{"compound": "alpha-MnSe", "space_group": "Fm-3m", "method": "AM05", "remark": "not the ground state", "mean atomic volume [A^3/atom]": 18.6, "observed": "volume = 20.66 Å³/atom (diffraction)"}
{"compound": "Ti4IrCu", "space_group": "P4/mmm", "method": "MACE-MPA-0 (machine-learned potential)", "mean atomic volume [A^3/atom]": 15.5}